First-principles data

Compound & Symmetry & System & Theory & Remark & Result & measured \\
\hline
löllingite (FeAs$_{2}$) & - & Ir$_{Fe}$, 1 in 8 & DFT-LDA & doubtful: it includes the strain energy of another functional's geometry & substitution energy E$_{sub}$ 0.06 eV & - \\
ZrTiGe2O8 & Immm & neutral Zr vacancy, 48-atom cell, from the pure elements & r²SCAN & doubtful & formation enthalpy 16.69 eV & - \\
Au2 Cu1 Sn3 & P-3m1 & (10-10) surface, 11.1 Å film & r²SCAN & - & work function φ 4.46 eV & - \\
D0a TaNi$_{3}$ & - & (1 0 0) surface, 8.5 Å film & GGA-PBEsol & - & density of states N(E) averaged over approximately E$_{F}$ ± 0.2 eV 0.712 states/eV per atom & - \\
Cs1 I3 & Pnma & - & MACE-MPA-0 (machine-learned potential) & - & average volume per atom 53.7 Å³ per atom & volume 47.45 Å³/atom (diffraction) \\
O4 Ti1 W1 & Pmma & (1 0 0) surface, 5.9 Å film & r²SCAN & - & density of states N(E) averaged over approximately E$_{F}$ ± 0.2 eV 0.166 states/eV per atom & - \\
TiRe & Cmmm & (010) surface, 18.2 Å film & GGA-PBEsol & doubtful: it includes the strain energy of another functional's geometry & γ$_{surf}$ 2.81 J/m² & - \\
Bi1 Sb1 Se1 Te2 & - & free-standing 2D crystal & GGA-PBE & - & ΔE$_{mix}$ vs. isostructural 2D BiSbTe$_{3}$ and 2D BiSbSe$_{3}$ 14.31 meV/atom & - \\
SrPtAs & P63/mmc & (11-20) surface, 6.4 Å film & GGA-PBE & - & average distance from each atom to its closest neighbor 2.691 Å; film thickness (nucleus to nucleus) 4.458 Å; shortest interatomic contact 2.403 Å & - \\
C4 Ge3 Si1 & P-43m & - & DFT-LDA & - & average volume per atom 11.2 Å³ per atom & - \\
C & Fd-3m & (111) surface, 12.3 Å film, hydrogen-capped & r²SCAN & - & electron affinity χ 0.43 eV & - \\
ε-FeSi-type NiSi & - & (0 0 1) surface, 6.7 Å film & r²SCAN & - & density of states N(E) averaged over approximately E$_{F}$ ± 0.2 eV 0.358 states/eV per atom & - \\
α-Ta$_{2}$C & P-3m1 & (10-10) surface, 10.7 Å film & r²SCAN & - & work function φ 3.67 eV & - \\
Ba2 Nb1 O6 Y1 & Fm-3m & (1 1 0) surface, 11.9 Å film & r²SCAN & - & ionization potential 5.42 eV & - \\
C11b MoSi$_{2}$ & - & (0 0 1) surface, 15.6 Å film & GGA-PBE & doubtful: it includes the strain energy of another functional's geometry & γ$_{surf}$ 2.41 J/m² & - \\
Si2 Ti1 Zr1 & P2$_{1}$/m & Zn$_{Si}$ (next to 2 Si, 4 Ti and 3 Zr), under +1% of biaxial strain in the (100) plane (on the ordered crystal's own axes), 12.5% Zn & DFT-LDA & - & density of states N(E) averaged over approximately E$_{F}$ ± 0.4 eV 0.485 states/eV per atom & - \\